First-principles data

DFT-r2SCAN run on Al2 Nb1 O6 Sr1 (I-42m, No. 121) finished: calculated density = 5.494 g/cc, ⟨dNN⟩ = 1.978 Å, unit cell dimension a = 5.139 Å, lattice constant c = 7.566 Å, mean distance d_avg of the 4 nearest atoms from the Nb site = 2.089 Å
PBE+D3(BJ) run on InSb3S6 (R3m) finished: calculated density = 4.810 g/cc, ⟨dNN⟩ = 2.670 Å, unit cell dimension a = 3.868 Å, lattice constant c = 53.76 Å, average S-site bond length (first coordination sphere) = 2.741 Å
DFT-PBE run on Al1 Ga1 In1 P3 (P3m1, No. 156) finished: calculated density = 3.722 g/cc, ⟨dNN⟩ = 2.407 Å, unit cell dimension a = 3.998 Å, lattice constant c = 9.810 Å, mean distance d_avg of the 4 nearest atoms from the P site = 2.451 Å
DFT-PBEsol run on C1 O8 Si2 Sn1 (Pmmm, No. 47) finished: calculated density = 4.922 g/cc, ⟨dNN⟩ = 1.770 Å, unit cell dimension a = 2.728 Å, b-axis lattice constant = 6.217 Å, lattice constant c = 6.263 Å, mean distance d_avg of the 6 nearest atoms from the C site = 1.815 Å
DFT-PBE run on ZrV2N3 (C2/m) finished: calculated density = 6.465 g/cc, ⟨dNN⟩ = 2.060 Å, unit cell dimension a = 13.40 Å, b-axis lattice constant = 3.047 Å, lattice constant c = 6.046 Å, β (conventional cell) = 101.9 degrees
DFT (LDA) run on NiZn (R-3m) finished: calculated density = 9.142 g/cc, ⟨dNN⟩ = 2.466 Å, unit cell dimension a = 2.571 Å, lattice constant c = 11.81 Å, mean distance d_avg of the 12 nearest atoms from the Ni site = 2.518 Å
DFT-PBE run on Al1 Ga2 In1 Sb4 (P1, No. 1), P1 order with 60% unlike pairs finished: calculated density = 5.036 g/cc, ⟨dNN⟩ = 2.713 Å, unit cell dimension a = 7.735 Å, b-axis lattice constant = 8.955 Å, lattice constant c = 8.956 Å
DFT-PBEsol run on Cr4 Fe1 Mn1 S8 (F-43m, No. 216), -2% uniaxial strain along [110] (remark: not the ground state) finished: calculated density = 3.980 g/cc, ⟨dNN⟩ = 2.315 Å, shortest Mn–neighbor distance in the first coordination shell = 2.307 Å, maximum first-shell bond length around manganese = 2.314 Å, mean lateral strain ε_lat = 0.644 %
DFT-PBE run on Eu1 Ge2 Zn2 (I4/mmm, No. 139) finished: calculated density = 7.090 g/cc, ⟨dNN⟩ = 2.714 Å, unit cell dimension a = 4.280 Å, lattice constant c = 10.94 Å, mean distance d_avg of the 4 nearest atoms from the Zn site = 2.590 Å [experiment: a = 4.348, c = 10.589 Å (single crystal, single-crystal X-ray diffraction)]
DFT-PBE run on Ba1 Mg2 Sb2 (P-3m1, No. 164) finished: calculated density = 4.327 g/cc, ⟨dNN⟩ = 3.044 Å, unit cell dimension a = 4.817 Å, lattice constant c = 8.201 Å, mean distance d_avg of the 4 nearest atoms from the Sb site = 2.920 Å [experiment: density 4.47 g/cm³ (Al2CaSi2 type, X-ray density), a = 4.77, c = 8.1 Å (Al2CaSi2 type, X-ray diffraction)]
DFT-PBE run on C1 Ge1 Te4 (C2, No. 5), at 2 GPa finished: calculated density = 5.793 g/cc, ⟨dNN⟩ = 2.306 Å, shortest Ge–neighbor distance in the first coordination shell = 2.628 Å, maximum first-shell bond length around germanium = 2.789 Å, change in cell volume = -20.10 %
DFT-PBEsol run on As1 In2 N1 (I-42d, No. 122) finished: calculated density = 6.368 g/cc, ⟨dNN⟩ = 2.293 Å, unit cell dimension a = 5.566 Å, lattice constant c = 10.72 Å, mean distance d_avg of the 4 nearest atoms from the N site = 2.185 Å